Calculated properties

Compound	Symmetry	Case	Theory	Result	lab value
Mo3Mn2	P4/mmm	-	BEEF-vdW	density of states within about 0.2 eV of the Fermi level 1.238 states/eV per atom; spin polarisation near the Fermi level 44.29 %; largest spin moment on one atom 1.328 μB	-
L12 TiPt3	Pm-3m	-	optB88-vdW	volume 15.4 Å³ per atom	volume 14.80 Å³/atom (diffraction)
Ti4ZnRh	P4/nmm, No. 129	uniaxial [110] strain of +1.5%	r2SCAN	volume 15.8 Å³ per atom	-
Ta5Nb5Mn2	Pmm2	Pmm2 order with 34% unlike pairs	OFR2	density of states within about 0.4 eV of the Fermi level 1.036 states/eV per atom	-